Calculated properties

Crystal, Symmetry, Case, Functional, Result, measured
magnesium cyanamide, "Pnma, orthorhombic", pressure: 1.5 GPa, DFT-PBEsol, lowest zone-centre optic mode frequency (negative when imaginary) 108.9 1/cm; average κL at 300 K 14.79 W m⁻¹ K⁻¹; average lattice thermal conductivity of the isotopically pure crystal at 300 K 15.23 W m⁻¹ K⁻¹, -
W2ZrS5Se, "Cm, monoclinic", -, rVV10, lowest zone-centre optic mode frequency (negative when imaginary) 49.68 1/cm, -
Hf3Ge3N8, "R-3m, rhombohedral", -, r²SCAN+D3(BJ), E_f -0.82 eV/atom, -
B1 quicklime, -, -, PBEsol0, average volume per atom 13.5 Å³/atom, "volume 13.95 Å³/atom (298 K, diffraction)"
NiCoB2, "Amm2, orthorhombic", pressure: 4 GPa, HSE12s, theoretical band gap Eg 0.00 eV, -
RuTa2, "P-3m1, trigonal", -, DFT-PBEsol, mean density of states in a window of roughly ±0.2 eV centred on EF 0.403 states/eV per atom, -
Ag3Pt, "Pm-3m, cubic", "(111) in-plane biaxial strain of +2%, no out-of-plane cell relaxation", r²SCAN+SOC, theoretical band gap Eg 0.00 eV, -
CuIn4AlS8, P-42m, -, DFT-PBEsol, theoretical smallest valence-to-conduction band gap at the same k-point 0.645 eV, -